According to PET-OMAD-S (machine-learned potential), TaRh2 in Cmmm (-1.6% biaxial strain in the (001) plane) has an atomic volume of 14 A^3/atom.
According to DFT-r2SCAN, ZrNbAs in I4/mmm (+0.8% biaxial strain in the (001) plane) (remark: without LO-TO splitting) has a highest optical phonon frequency at Γ of 274 cm⁻¹.
At the DFT-r2SCAN level, BaZn₂GaSn in Fmm2 shows a computed band gap E_g of 0.0 eV.
At the DFT-PBEsol level, RbCsZn₂As₂ in P-3m1 shows an electron effective mass of 0.04 m0.
According to MACE-MPA-0 (machine-learned potential), LaAgGaIn in F-43m has an E_f of -0.4 eV atom⁻¹.
According to DFT-PBEsol, SrCuIn₂Sn in I4mm (on the lattice of SrAgIn2Sn) has an intrinsic resistivity at 300 K of 14 uOhm cm.
At the CHGNet 0.3.0 (machine-learned potential) level, CdIr₂Sn₂ in P-3m1 (+1% biaxial strain in the (0001) plane) shows an E(ε) − E(0) of 1.369 meV per atom and a direction-averaged in-plane stress σ_ip (positive for tension) of 0.980 GPa.
At the PET-OMat-S (machine-learned potential) level, AgInZrSe₃ in P2₁/m (remark: without LO-TO splitting) shows a highest optical phonon frequency at Γ of 221 cm⁻¹.
According to PET-MAD-S 1.6 (machine-learned potential), Li₂TiF₆ in Fm-3m has an E_f of -3.2 eV atom⁻¹.
According to DFT-HSE06, zincblende BP in F-43m has an atomic volume of 12 A^3/atom. Experimentally, it has a volume of 11.68 Å³/atom (diffraction).
According to DFT-PBEsol, Nb₅Mo in Cmmm has a mean density of states in a window of roughly ±0.4 eV centred on E_F of 1.188 states/eV per atom and a largest normal-mode wavenumber at the simulation cell's Brillouin-zone center of 237.1 cm⁻¹.
At the DFT-r2SCAN level, HgMg5S4Te2 in R3 shows a computed lowest direct band-gap energy E_dir of 1.744 eV.
At the DFT-r2SCAN level, Pb₂Cd₂S₃Te in Pm (+4.5% uniaxial strain along [010]) shows a computed band gap E_g of 1.4 eV.
According to DFT-PBEsol, HfNbCSi in Pmn21 has an atomic volume of 15 A^3/atom.
At the HSE12s+SOC level, La₃FeBi in R3m (+2% biaxial strain in the (0001) plane) shows a mean density of states in a window of roughly ±0.2 eV centred on E_F of 0.670 states/eV per atom, an E(ε) − E(0) of 7.788 meV per atom and a direction-averaged in-plane stress σ_ip (positive for tension) of 1.929 GPa.
According to DFT-PBEsol, AuCuIn₂S₄ in I-4 has an atomic volume of 22 A^3/atom.
At the DFT-PBEsol level, LuTaSe₄ in P2/c (-3% uniaxial strain along [010], other dimensions held) (remark: without LO-TO splitting) shows a highest optical phonon frequency at Γ of 275 cm⁻¹.
At the r²SCAN+D4 level, SbTeBr in P2₁/m shows a computed band gap E_g of 0.9 eV.
According to MACE-MPA-0 (machine-learned potential), CeIrGa3 in Fmm2 has an atomic volume of 19 A^3/atom.
At the DFT-r2SCAN level, ZrSiC₂ in P3m1 (+2.4% biaxial strain in the (0001) plane) shows a (0001) out-of-plane strain of -2.512 %.
According to DFT-PBEsol, Ti2SnO6 in P-31m has a bulk modulus B of 210 GPa.
According to DFT-HSE06, cubic GaSb (+2.25% shear strain between [110] and [001]) has a computed lowest direct band-gap energy E_dir of 0.702 eV, an E(ε) − E(0) of 2.098 meV per atom and a shear stress τ of 1.033 GPa. Experiment gives unstrained GaSb (zincblende, F-43m) a band gap of 0.81 eV (4 K).
According to DFT-PBEsol, PbZrO₃ in R-3 (remark: doubtful: two programs disagree under PBEsol) has a Tr(κ_L)/3 at 300 K of 3.756 W/(m·K), an in-plane (⊥ c) lattice thermal conductivity at 300 K of 5.108 W/(m·K) and an isotopically pure lattice thermal conductivity κ_pure at 300 K, averaged over x, y and z of 3.767 W/(m·K). Measurements on PbZrO3 (Pbam) find a thermal conductivity of 0.0136 W/(cm K) (ceramic, 345.2 K, 74.5% dense, measured in vacuum).
At the HSEsol level, ZrRuFeSn in F-43m (+2.4% uniaxial strain along [110]) (remark: without LO-TO splitting) shows a highest optical phonon frequency at Γ of 249 cm⁻¹.